* PrFe4P12 in Im-3: LAK K0 141 GPa
* NiO in Fm-3m: optB86b-vdW a 4.158 angstrom; vs measured: a = 4.17 Å (powder XRD)
* rock-salt TiN in Fm-3m: HSE06+D3 (remark: without LO-TO splitting) highest-frequency Γ mode without LO–TO splitting 588 cm-1
* orthopyroxene MnGeO3: r²SCAN+D4 a 5.452 angstrom, lattice parameter b 19.258 angstrom, c-axis lattice parameter 9.207 angstrom; vs measured: a = 5.437, b = 19.245, c = 9.228 Å (diffraction, on the paper's own axes)
* OsSb2 in Pnnm: DFT-r2SCAN E_f -0.08 eV atom⁻¹; vs measured: formation enthalpy = -22.2 kJ/mol (powder, high-temperature direct synthesis calorimetry)
* Ti5Ge3 in P63/mcm: PBE0 site-resolved spin magnetic moment of Ti 0.00 μ_B
* YCo3B2 in P6/mmm: r²SCAN+D3 volume per atom 10.6 Å3/atom; vs measured: volume = 11.11 Å³/atom (diffraction)
* Rh2FeSn in I4/mmm: r²SCAN+D4 volume per atom 14.8 Å3/atom